Calculated properties

We ran MACE-MPA-0 (machine-learned potential) on Sc₂SbTe (space group No. 166) and found that its lowest q = 0 optical phonon frequency ν_opt (minus sign if imaginary) is 107.7 cm^-1.
When In₆PtSr (space group No. 123) is calculated with r²SCAN, the length of lattice vector a is 4.718 Å, the c lattice constant is 9.323 Å, the mass per unit volume is 7.774 g/cc and the average nearest-neighbor distance is 2.896 Å.
When TaZrSr₂O₆ (space group No. 225) is calculated with MACE-MPA-0 (machine-learned potential), the aggregate compressional wave velocity VP is 6.286 km/s, the S-wave velocity of the polycrystalline material is 3.326 km/s and the Debye temperature from elastic constants is 459.2 K.
When Cu₂RbCsSbP (space group No. 164) is calculated with PET-OMat-S (machine-learned potential), the formation enthalpy is -0.10 eV per atom.
When BaAl2ZrO6 (space group R-3) is calculated with HSE06, the threshold energy for strong absorption (10 per micrometer) is 6.478 eV, the reflectance at 589 nm is 7.674 %, the index of refraction at 589 nm is 1.766, the k (589 nm) is 0.000, the index of refraction at 193 nm is 2.231 and the k (193 nm) is 0.125.
When Ge₃Se₄ (space group No. 12) (-0.8% equibiaxial strain in (010)) is calculated with GGA-PBEsol, the density of states within about 0.2 eV of the Fermi energy is 0.346 states/eV per atom, the ΔE vs. the undeformed cell is 1.067 meV per atom and the direction-averaged in-plane stress σip (positive for tension) is -0.758 GPa.
We ran PBEsol+D3 on C₂H₉N₄Se₄P (space group No. 9) (remark: doubtful: it includes the strain energy of another functional's geometry) and found that its formation enthalpy is -0.26 eV per atom.
When GaNi₅P (space group No. 123) (-2% equibiaxial strain in (100)) is calculated with r²SCAN, the density of states within about 0.2 eV of the Fermi energy is 0.167 states/eV per atom, the ΔE vs. the undeformed cell is 9.712 meV per atom and the direction-averaged in-plane stress σip (positive for tension) is -7.121 GPa.
We ran PET-OMat-S (machine-learned potential) on NiPt₂Rh₃Fe₂ (space group No. 38) (remark: without LO-TO splitting) and found that its highest Γ-point phonon frequency is 259 cm^-1.
When Co₈MoWTa₂ (space group No. 156) is calculated with EAM (force field), the bulk modulus is 192 GPa.
We ran HSE06 on Zr3Ru2Pt (space group P4/mmm) and found that its calculated energy gap is 0.00 eV.
When KNaZnCdSbP (space group P3m1) is calculated with mTASK, the directionally averaged hole effective mass (harmonic mean) is 0.167 m0.
We ran MGGAC on FeCaSrH₆ (space group No. 216) and found that its calculated direct gap Eg,dir is 2.528 eV.
We ran r²SCAN on YLaNa₂Se₄ (space group No. 10) and found that its calculated direct gap Eg,dir is 2.412 eV.
When SnCaS₂ (space group No. 129) (starting structure Pmn2_1) is calculated with vdW-DF-cx, the volume per atom is 23.9 Å³ per atom.
When InVNbC (space group No. 164) is calculated with HSE06, the calculated energy gap is 0.00 eV.
We ran r2SCAN+rVV10 on BaAu5Zn (space group I-4m2) (remark: doubtful: it includes the strain energy of another functional's geometry) and found that its formation enthalpy is -0.41 eV per atom.
When TaNaO3 (orthorhombic perovskite, Pnma) is measured, the formation enthalpy is -1378 kJ/mol (powder, 298 K, oxide melt solution calorimetry with thermochemical cycle). We ran r²SCAN on TaNaO₃ (space group No. 63) and found that its formation enthalpy is -2.93 eV per atom.
We ran mBJ on K₄Cd₄As₂BiSb (space group No. 107) (-1.2% equibiaxial strain in (110)) and found that its calculated energy gap is 0.77 eV.
We ran r2SCAN+rVV10 on Fe₂WCSn (space group No. 123) (-2% equibiaxial strain in (001)) and found that its volume per atom is 12.6 Å³ per atom.
When C3H12AlN (space group R3m) (+3.6% biaxial strain in the (11-20) plane, other dimensions held) is calculated with HSE06+D3, the calculated energy gap is 6.61 eV.
We ran r²SCAN on B2 FeCo (space group No. 221) (under uniaxial strain of +0.8% in the [001] direction) and found that its axial stress under uniaxial loading (tensile positive) is 1.599 GPa.
When Sn2Pb2HgTe5 (space group Cm) is calculated with GGA-PBEsol, the density of states within about 0.2 eV of the Fermi energy is 0.231 states/eV per atom.
When Al₂FeTa₆ (space group No. 189) (using the Zr₆FeAl₂ cell parameters) is calculated with r²SCAN, the average nearest-neighbor distance is 2.784 Å and the average first-shell bond length around the Ta site is 3.070 Å.